formula; space group; system; method; remark; result; expt.
zinc-blende GaAs; -; +1.5% shear strain between [110] and [001]; GFN1-xTB (tight binding); without LO-TO splitting; top optical phonon 215 cm-1; unstrained GaAs (F-43m): highest zone-centre phonon = 268.2 cm⁻¹ (far-infrared ellipsometry)
CuTe2I; P21/c; +2.25% shear strain between [001] and [010]; r2SCAN+D3(BJ); doubtful; mean electron mass 0.74 m_e; -
tetragonal Cs2ClBr; P4/mmm; +3% biaxial strain in the (001) plane; PBEsol; -; volume 38 Å³/atom; -
Si2AsP; -; sheet, -1% biaxial strain in its plane; PBE; -; computed smallest direct gap 1.873 eV; -
monoclinic SiMo4Ge7; Pm; +1% biaxial strain in the (001) plane; r2SCAN; -; "density of states within about 0.4 eV of the Fermi level 0.120 states/eV per atom; energy relative to the unstrained cell 3.433 meV/atom; mean in-plane stress, positive in tension 3.495 GPa"; -
Cu; I4/mmm; at 9 GPa; GFN1-xTB (tight binding); -; volume 13 Å³/atom; Cu (Fm-3m) at ambient pressure: volume = 11.58 Å³/atom (diffraction)
hexagonal ScAl3C3; P-6m2; -; PBEsol; -; volume 13 Å³/atom; ScAl3C3 (P63/mmc): volume = 11.68 Å³/atom (diffraction)
monoclinic HfZrV2Si4; Pm; on the lattice of HfZrTi2Si4; r2SCAN; -; density of states within about 0.2 eV of the Fermi level 0.586 states/eV per atom; -
cubic CsPbBr3; Pm-3m; -2.4% uniaxial strain along [111], other dimensions held; PBEsol; -; "energy relative to the unstrained cell 2.187 meV/atom; uniaxial stress, positive in tension -0.682 GPa"; -
tetragonal TaSbS5; I4mm; -; PBE; doubtful: it includes the strain energy of another functional's geometry; energy of formation -0.2 eV/atom; -
cubic SrTiO3; Pm-3m; +2% uniaxial strain along [110]; rSCAN; -; computed smallest direct gap 2.461 eV; unstrained SrTiO3 (cubic perovskite, Pm-3m): smallest direct gap = 3.75 eV (Γ-Γ)
orthorhombic TaNbSe5; Amm2; at 1.5 GPa; PBEsol; -; "longest distance from Se to its first shell of neighbours 2.631 Å; change in volume -2.334 %"; -
BiSbSe3; Cc; +2% biaxial strain in the (100) plane; PBE; -; "hole mass (harmonic mean over directions) 0.755 m_e; energy relative to the unstrained cell 2.549 meV/atom; mean in-plane stress, positive in tension 0.651 GPa"; -
tetragonal SrY2Si2; P4mm; -; PET-OMat-S (machine-learned potential); -; elastic constant C44 1.49 GPa; -
monoclinic Hf3Nb2Mo3N8; Pm; +3% uniaxial strain along [100]; PBEsol; -; computed band gap 0.0 eV; -
hexagonal ScV2N2Br; P-6m2; +1.5% uniaxial strain along [1-100]; optB88-vdW; -; "density of states within about 0.2 eV of the Fermi level 0.803 states/eV per atom; energy relative to the unstrained cell 2.142 meV/atom; uniaxial stress, positive in tension 3.452 GPa"; -
tetragonal CaSn2Sb2; I4/mmm; at 4 GPa; PBE+D3; -; volume 29 Å³/atom; -
hexagonal TaNb5N6; P-6m2; +2.4% biaxial strain in the (0001) plane, other dimensions held; PBE; -; "mean distance to the nearest neighbour 2.243 Å; shortest distance from Ta to its first shell of neighbours 2.242 Å; longest distance from Ta to its first shell of neighbours 2.242 Å"; -
monoclinic PtNi3Si4; Pm; +2.4% biaxial strain in the (010) plane, other dimensions held; GFN1-xTB (tight binding); doubtful: it relaxed to a cell whose proportions differ from the given one's by over 8%; "energy relative to the unstrained cell 11.26 meV/atom; mean in-plane stress, positive in tension 4.397 GPa"; -
RuNiSi4; R-3m; -; PBEsol; -; "density 5.422 g/cm³; mean distance to the nearest neighbour 2.352 Å; lattice constant a 3.860 Å; lattice constant c 19.37 Å; mean distance from the Ni site to its 8 nearest neighbours 2.354 Å"; -
rhombohedral HfSSe; R3m; on the lattice of MoSSe; revTPSS; -; "density of states within about 0.2 eV of the Fermi level 0.603 states/eV per atom; mean Fermi velocity 3.226 10⁵ m/s"; -
hexagonal NiBNP; P-6m2; -; r2SCAN; -; density of states within about 0.2 eV of the Fermi level 0.493 states/eV per atom; -
orthorhombic Ba2FeNbO6; Amm2; no spin; PBE; -; energy relative to the ferromagnetic start 1004 meV per Fe atom; -
vacancy-ordered double perovskite Cs2SnBr6; Fm-3m; -; r2SCAN+SOC; -; bulk modulus 11 GPa; bulk modulus = 11 GPa (powder, synchrotron X-ray diffraction to 20 GPa)
γ-Ni; -; -; PBEsol; -; "lattice constant a 3.461 Å; density 9.402 g/cm³; mean distance to the nearest neighbour 2.447 Å; shortest distance from Ni to another atom 2.447 Å"; a = 3.524 Å (powder, standard reference value, from (222) reflection, X-ray diffraction), density = 8.9 g/cm³ (fibre)
Mn2PBr; Cm; -2% uniaxial strain along [100]; PBEsol; -; net moment 0.0 μB/atom; -
MoWS4; -; atomically thin sheet; LAK; -; mean electron mass 0.41 m_e; -
cubic PbCaTiSnO6; F-43m; on the lattice of PbCaHfSnO6; PBEsol; -; computed smallest direct gap 2.666 eV; -
cubic TiRh; Pm-3m; on the lattice of FeRh; PBE; without LO-TO splitting; top optical phonon 234 cm-1; -
tetragonal CoPtNi2Al4; I4/mmm; -1.5% biaxial strain in the (001) plane; EAM (force field); -; "energy relative to the unstrained cell 0.201 meV/atom; mean in-plane stress, positive in tension -0.145 GPa"; -
tetragonal LaOCl; P4/nmm; -; WC; -; computed smallest direct gap 4.021 eV; -
full-Heusler MnPd2Sb; -; +1.6% uniaxial strain along [001]; PBEsol; -; volume 16 Å³/atom; unstrained MnPd2Sb (Fm-3m): volume = 16.48 Å³/atom (diffraction)